DFT results

- CsC10 (Im-3): r2SCAN V/N 12.6 Å³/atom; vs lab value: volume 12.42 Å³/atom (diffraction)
- double perovskite Sr2GdNbO6: r2SCAN V/N 14.3 Å³/atom
- C2H12BI3N2 (P21/m): r²SCAN+rVV10 V/N 13.4 Å³/atom; vs lab value: volume 13.89 Å³/atom (93 K, diffraction)
- Ca3PtAu2 (Cmmm): r2SCAN V/N 22.6 Å³/atom
- BaPtIn3 (I4mm): r2SCAN V/N 27.0 Å³/atom
- Fe4Pt5Zn (P4/mmm): r2SCAN V/N 13.9 Å³/atom
- Mn2AsP (P-6m2): r2SCAN V/N 15.6 Å³/atom
- Sr3LaAl3TaO12 (Cmmm): r2SCAN V/N 11.4 Å³/atom
- NaLiPuBr6 (P-31c): r²SCAN+rVV10 V/N 29.7 Å³/atom
- InAlSnF6 (Cm): r²SCAN+rVV10 V/N 15.0 Å³/atom
- Am4S7 (P-42m): r2SCAN V/N 22.1 Å³/atom
- Sr2Sb2Te (I4/mmm): r²SCAN+rVV10 V/N 33.1 Å³/atom
- LaNiAl2 (Cmcm): r2SCAN V/N 19.8 Å³/atom
- Nb4Pd4Pt3 (C2/m): r2SCAN V/N 15.8 Å³/atom
- La4Ni3Sb8 (P-4m2): r²SCAN+rVV10 V/N 25.7 Å³/atom
- RbBC4N4 (I41/a): r2SCAN V/N 18.6 Å³/atom
- Ca2PtAuAl4 (Amm2): r2SCAN V/N 20.1 Å³/atom
- MgH4C4O6 (I222): r2SCAN V/N 8.8 Å³/atom; vs lab value: volume 9.49 Å³/atom (273 K, diffraction)
- BaPt2Zn4 (P42/mnm): r2SCAN V/N 18.5 Å³/atom
- Eu3AsBr3 (Pm-3m): r²SCAN+rVV10 V/N 32.1 Å³/atom
- Ba4P2O (I4/mmm): r²SCAN+rVV10 V/N 31.3 Å³/atom
- Ni6PtB3 (P21/m): r2SCAN V/N 9.8 Å³/atom
- YAg2Sn3Se6 (C2/m): r²SCAN+rVV10 V/N 24.6 Å³/atom
- ScCuAl (Imma): r2SCAN V/N 16.2 Å³/atom
- FrTl5Cl6 (C2/m): r²SCAN+rVV10 V/N 33.8 Å³/atom
- Na3Li3MnCl8 (R-3m): r²SCAN+U V/N 20.6 Å³/atom
- TiPtAl (P-62m): r2SCAN V/N 15.9 Å³/atom
- La4Zn7Ge6 (C2/m): r2SCAN V/N 21.0 Å³/atom
- CsMnO2 (C2/c): r²SCAN+U V/N 23.6 Å³/atom
- Ta6NbPd (Cmmm): r2SCAN V/N 17.5 Å³/atom
- SrLa2Ta2N6 (I4/mmm): r2SCAN V/N 15.4 Å³/atom
- Sc2Au3Zn5 (Cmc21): r2SCAN V/N 17.2 Å³/atom